DFT results

At the DD-RSH-CAM+SOC level, AgGaSnO4 (I-4) shows a calculated VBM–CBM gap of 3.78 eV. At the GW (G₀W₀@r2SCAN) level, Ag₂MgGeTe₄ (No. 121) shows a calculated VBM–CBM gap of 0.90 eV. At the mBEEF level, intermetallic BaAu₂Ga₂ (No. 139) (+0.75% uniaxial strain along [001]) shows a calculated VBM–CBM gap of 0.00 eV. At the PBEsol+D3(BJ) level, CaMg₂CdO₄ (calcium magnesium cadmium oxide) (No. 65) shows a calculated VBM–CBM gap of 2.16 eV. At the HSE06 hybrid DFT level, Cu3AsS4 (I-42m) (+2% uniaxial strain along [100]) (remark: doubtful) shows a calculated VBM–CBM gap of 1.15 eV. As measured, unstrained Cu3AsS4 (I-42m) has a band gap of 1.2 eV. According to DFT (PBEsol), ZrNb (Imma) has a calculated VBM–CBM gap of 0.00 eV. According to DFT (PBEsol), Al₄NP₃ (No. 160) has a calculated VBM–CBM gap of 0.36 eV. According to HSE06 hybrid DFT, ZnZr₃N (zinc zirconium nitride) (No. 47) has a calculated VBM–CBM gap of 0.00 eV. According to HISS, Ti₃InSi₂ (titanium indium silicide) (No. 123) has a calculated VBM–CBM gap of 0.00 eV. At the optB88-vdW level, ZrWSe2Te2 (P3m1) shows a calculated VBM–CBM gap of 0.00 eV. According to DD-PBE0, fergusonite lanthanum niobate (No. 15) (-1.2% biaxial strain in the (001) plane) has a calculated VBM–CBM gap of 5.77 eV. Experimentally, LaNbO4 (C2/c) has an optical gap of 4.35 eV (from a fit that allows for excitons, at an unstated temperature, by diffuse reflectance, on a powder). At the HISS level, TlSe-type GaInTe₂ (+2% biaxial strain in the (110) plane, other dimensions held) shows a calculated VBM–CBM gap of 0.47 eV. According to r2SCAN+D3(BJ), Ga₂Au₂Te₃Se (No. 5) (-3.6% biaxial strain in the (001) plane, other dimensions held) has a calculated VBM–CBM gap of 0.66 eV. At the HSE06 hybrid DFT level, AlHgTeI (No. 156) shows a calculated VBM–CBM gap of 2.66 eV. At the PBEsol+DMFT level, SrTiO3 (P21/m) shows a calculated VBM–CBM gap of 5.17 eV. When SrTiO3 (perovskite) is measured, the band gap is 3.2 eV (approximate value). According to HISS, In2Ga2AsSbP2 (Pm) has a calculated VBM–CBM gap of 1.06 eV.